{"formula": "LuPb2 intermetallic", "sg": "I4/mmm", "experiment": "volume = 30.03 Å³/atom (diffraction)", "xc": "PBE", "V/N [Å3/atom]": 28.9}
{"formula": "BAlAsBi", "sg": "P3m1", "xc": "SevenNet-l3i5 (machine-learned potential)", "frequency of the lowest Γ-point optical mode (negative values denote imaginary frequencies) [cm-1]": 68.30}
{"formula": "ordered Si0.375Ge0.625", "sg": "P-43m", "xc": "PBE", "remark": "without LO-TO splitting", "highest optical phonon frequency at Γ [cm-1]": 390}
{"formula": "Co3NiSi8", "sg": "I4/mmm", "xc": "PBE", "DOS near EF (about ±0.4 eV) [states/eV per atom]": 0.277}
{"formula": "27R-SiC", "case": "under uniaxial strain of +1.5% in the [1-100] direction", "experiment": "unstrained SiC (27-layer polytype, R3m): volume = 10.34 Å³/atom (diffraction)", "xc": "PET-OMAD-S (machine-learned potential)", "V/N [Å3/atom]": 10.5}
{"formula": "Be3ZnSe4 (beryllium zinc selenide)", "sg": "P-43m", "xc": "PBE", "incompressibility [GPa]": 70}
{"formula": "ZrPtSi (zirconium platinum silicide)", "sg": "F-43m", "xc": "PBE", "remark": "without LO-TO splitting", "highest optical phonon frequency at Γ [cm-1]": 256}
{"formula": "MgCo2O4 (magnesium cobalt oxide)", "sg": "Fd-3m", "case": "Fd-3m symmetry before optimization", "xc": "PBE", "formation enthalpy [eV per atom]": -1.54}
{"formula": "Y2ScGaO6", "sg": "R3", "xc": "MACE-MPA-0 (machine-learned potential)", "c44 [GPa]": 59.86, "VRH Poisson's ratio": 0.323, "vL (polycrystal) [km s⁻¹]": 6.920, "transverse sound velocity vt of the polycrystalline aggregate [km s⁻¹]": 3.536, "Debye temperature (elastic) [K]": 502.1}
{"formula": "W2MoS4Se2", "case": "2D form", "xc": "PBEsol", "effective mass of electrons [m0]": 0.44}
{"formula": "Ag3CoF6", "sg": "R-3", "xc": "PBE+U", "V/N [Å3/atom]": 15.8}
{"formula": "CdTeMoO6", "sg": "P-421m", "case": "+2% biaxial strain in the (001) plane", "xc": "PET-MAD-S 1.6+D3(BJ) (machine-learned potential)", "frequency of the lowest Γ-point optical mode (negative values denote imaginary frequencies) [cm-1]": 39.67}
{"formula": "HfWTi2Si4 (hafnium tungsten titanium silicide)", "sg": "Pm", "case": "under uniaxial strain of +1.6% in the [100] direction", "xc": "PBEsol", "DOS near EF (about ±0.2 eV) [states/eV per atom]": 0.538, "ΔE vs. the undeformed cell [meV per atom]": 2.870, "longitudinal stress in uniaxial tension (+) or compression (−) [GPa]": 4.122}
{"formula": "Al2NP", "sg": "P3m1", "case": "+2.4% biaxial strain in the (0001) plane, other dimensions held", "xc": "PBEsol", "remark": "without LO-TO splitting", "highest optical phonon frequency at Γ [cm-1]": 627}
{"formula": "PdSb2 (palladium antimonide)", "sg": "C2/c", "case": "-1.2% (001) biaxial strain", "experiment": "unstrained PdSb2 (Pa-3): volume = 22.45 Å³/atom (diffraction)", "xc": "PBE", "V/N [Å3/atom]": 26.5}
{"formula": "RhPt intermetallic", "sg": "R-3m", "case": "applied [1-100]–[11-20] shear of +2.4%", "xc": "r²SCAN", "DOS near EF (about ±0.2 eV) [states/eV per atom]": 1.635, "average Fermi velocity [10⁵ m/s]": 4.388, "ΔE vs. the undeformed cell [meV per atom]": 2.422, "τ_shear [GPa]": 2.308}
{"formula": "O3-NaVS2", "sg": "R-3m", "xc": "LDA", "remark": "not the ground state", "net spin moment [μ_B/atom]": 0.49}
{"formula": "Cu3AsSe3S", "sg": "R3m", "xc": "PBEsol", "V/N [Å3/atom]": 18.9}
{"formula": "Hg2SSe", "sg": "Amm2", "xc": "rVV10", "formation enthalpy [eV per atom]": 0.04}
{"formula": "Al4AsPSb2", "sg": "P1", "xc": "PET-OMat-S (machine-learned potential)", "vL (polycrystal) [km s⁻¹]": 5.374, "transverse sound velocity vt of the polycrystalline aggregate [km s⁻¹]": 3.082, "Debye temperature (elastic) [K]": 344.5}
{"formula": "fluorite-type NiSi2", "case": "under uniaxial strain of +1.2% in the [001] direction", "xc": "PBE", "DOS near EF (about ±0.2 eV) [states/eV per atom]": 0.303, "average Fermi velocity [10⁵ m/s]": 6.888, "ΔE vs. the undeformed cell [meV per atom]": 0.408, "longitudinal stress in uniaxial tension (+) or compression (−) [GPa]": 0.879}
{"formula": "Tl2S", "case": "sheet", "xc": "LDA", "E_vac − E_CBM [eV]": 3.69}
{"formula": "SnS2 (tin sulfide)", "sg": "Fm-3m", "experiment": "SnS2 (hexagonal, P-3m1): density = 4.51 g/cm³", "xc": "PBEsol", "ρ_calc [g/cc]": 4.667, "average distance from each atom to its closest neighbor [Å]": 2.764, "a-axis length [Å]": 6.384, "Sn-site bond length averaged over the 8 nearest neighbours [Å]": 2.764}
{"formula": "YRe2SiC", "sg": "Cmcm", "case": "-1% (001) biaxial strain", "xc": "PBE", "a-axis length [Å]": 3.907, "lattice parameter b [Å]": 10.79, "lattice parameter c [Å]": 7.349, "ρ_calc [g/cc]": 10.75, "average distance from each atom to its closest neighbor [Å]": 2.200, "min. Re–1NN distance [Å]": 1.934}
{"formula": "Cd2Sb2O7", "sg": "Fd-3m", "case": "-3% (001) biaxial strain", "xc": "HSE06@PBE", "calculated smallest direct gap [eV]": 2.195}
{"formula": "Ba3Eu3C2Bi2", "sg": "P63/mmc", "xc": "PBE+U", "maximum site-projected spin moment [Bohr magnetons]": 6.660}
{"formula": "YSc2In2N5 (yttrium scandium indium nitride)", "sg": "Cm", "case": "+1% (001) biaxial strain", "xc": "PBEsol", "a-axis length [Å]": 10.93, "lattice parameter b [Å]": 3.311, "lattice parameter c [Å]": 7.955, "ρ_calc [g/cc]": 6.336, "average distance from each atom to its closest neighbor [Å]": 2.258, "min. Y–1NN distance [Å]": 2.322}
{"formula": "AlB5P6", "sg": "Amm2", "xc": "PBE+D3(BJ)", "formation enthalpy [eV per atom]": 0.15}
{"formula": "CsCl-type TiCo", "xc": "PBE", "V/N [Å3/atom]": 13.2}
{"formula": "NbN", "sg": "I41md", "experiment": "NbN (phase not stated): band gap = 0 eV (a metal, no gap)", "xc": "HSE06", "calculated E_gap [eV]": 0.86}
{"formula": "PbGe3 (lead germanide)", "sg": "P3m1", "xc": "LAK", "calculated E_gap [eV]": 0.00}
{"formula": "HfSnS2Se2", "sg": "P2/m", "case": "+1% equibiaxial strain in (100), other strain components zero", "xc": "PBE+D3(BJ)", "N(EF) [states/eV per atom]": 0.141, "ΔE vs. the undeformed cell [meV per atom]": 2.026, "average of the two in-plane principal stresses (tension taken as positive) [GPa]": 1.322}